Within r2SCAN, OsO2 (P42/mnm) (at 10 GPa) is found to have a near-Fermi-level density of states (DOS, window half-width ≈ 0.2 eV) of 0.354 states/eV per atom. cubic Pd (Fm-3m) ((001)-plane biaxial strain: +2.25%, cell clamped out of plane) was studied in r2SCAN, where its in-plane ρ0 × λ (⊥ c) equals 4.584 10⁻¹⁶ Ω m², its c-axis resistivity–mean free path product equals 4.676 10⁻¹⁶ Ω m², its E_strained − E_unstrained equals 16.64 meV/atom and its average in-plane stress (σxx + σyy)/2 (tensile > 0) equals 7.405 GPa. Within MEAM (force field), trigonal Al₃Pt₂ (P-3m1) (-3% biaxial strain parallel to (0001)) is found to have a volume of 15.7 Å3/atom. Experimentally, unstrained ZnSe (F-43m) has a volume of 22.76 Å³/atom (diffraction). Within PBE, zinc-blende ZnSe (F-43m) (-1.6% uniaxial strain along [001]) is found to have a volume of 24.1 Å3/atom. rhombohedral SiTiN₂ (R-3m) was studied in r2SCAN, where its ΔEf equals -1.11 eV per atom. When In (I4/mmm) is measured, the volume is 25.49 Å³/atom (diffraction). orthorhombic In (Cmce) was studied in PET-OMAD-S (machine-learned potential), where its volume equals 28.1 Å3/atom. Within WC, cubic BaF₂ (uniaxial [001] strain of +1.2%) is found to have an E_strained − E_unstrained of 0.591 meV/atom and a longitudinal stress in uniaxial tension (+) or compression (−) of 0.806 GPa. cubic BP (Fm-3m) was studied in TPSS, where its near-Fermi-level density of states (DOS, window half-width ≈ 0.2 eV) equals 0.379 states/eV per atom and its average electron speed at the Fermi level equals 11.10 10⁵ m/s. vacancy-ordered double perovskite Cs₂TeI₆ was studied in PBE, where its volume equals 48.9 Å3/atom. trigonal AlSrSiH (P3m1) (-0.75% biaxial strain parallel to (0001)) was studied in PBEsol, where its volume equals 18.2 Å3/atom. Experiment gives unstrained InP (F-43m) a volume of 25.03 Å³/atom (diffraction). Within PET-MAD-S 1.6 (machine-learned potential), zinc-blende InP (F-43m) (-2.4% uniaxial strain along [110]) is found to have a volume of 25.4 Å3/atom. hexagonal Zn₅La (P6/mmm) was studied in PBEsol, where its bulk modulus B equals 84 GPa. perovskite MgCNi₃ was studied in PW91, where its near-Fermi-level density of states (DOS, window half-width ≈ 0.2 eV) equals 0.861 states/eV per atom. trigonal Be₂CaP₂ (P-3m1) was studied in LDA, where its volume equals 15.2 Å3/atom. Within PBEsol, trigonal MoWHfC₃ (P3m1) is found to have a lowest zone-centre optic mode frequency (negative when imaginary) of 72.83 1/cm. Within PBEsol, cassiterite (SnO₂) (-1% biaxial strain parallel to (001)) is found to have a (001) out-of-plane strain of 0.741 %.